First-principles data

Formula  Space group  System  Theory  Theoretical smallest direct gap [eV]  experiment
beta-Cu2HgI4  I-42m  (101) surface, 16.7 Å film  HSE06  1.916  Cu2HgI4 (I-42m): band gap 1.96 eV (film, optical measurement)
4H-germanium  P63/mmc  (10-10) slab, 3.5 Å layer with hydrogen surface passivation  HSE06  2.423  -
trigonal InAl2N2P  P3m1  (11-20) slab, t_film = 6.9 Å  AM05  0.603  -
orthorhombic Ge2SSe  Pmc21  -  HSE06@PBE  1.740  Ge2SSe (alloy, Pnma): smallest direct gap 1.38 eV (polarised absorption and photoreflectance)
rhombohedral Cs2O (caesium oxide)  R-3m  (11-20) slab, t_film = 8.5 Å  PBE+D3(BJ)  0.655  bulk Cs2O (R-3m): smallest direct gap 2.2 eV (powder, 4.2 K, optical absorption)
cubic CsRbPtCl6  F-43m  -  PBE  1.969  -
zinc-blende SiGe  F-43m  (110) surface, 7.9 Å film, hydrogen-capped  HSEsol  1.848  -
monoclinic ZrTiO4 (zirconium titanate)  P2/c  -  PBE  2.804  ZrTiO4 (alloy, Pbcn): band gap 3.65 eV (diffuse reflectance at room temperature)
alpha-SnSe  Pnma  sheet, 3 layers  HSE06@PBE  1.406  bulk SnSe (orthorhombic layered Pmcn, Pnma): smallest direct gap 1.05 eV (300 K, polarised white-light reflection/transmission)
α-tin monoxide  -  -  rev-vdW-DF2  2.042  smallest direct gap 2.5 eV
anatase-type zirconium dioxide  -  (001) slab, t_film = 16.2 Å  PBE  3.213  bulk ZrO2 (monoclinic, P21/c): smallest direct gap 5.3 eV (electron energy loss spectroscopy)
β-triniobium octabromide  -  sheet, thickness of 2 layers  HSE06@PBE  0.323  bulk Nb3Br8 (layer-dimerized low-temperature phase, R-3m): optical gap 0.37 eV (single crystal, FTIR transmission spectroscopy)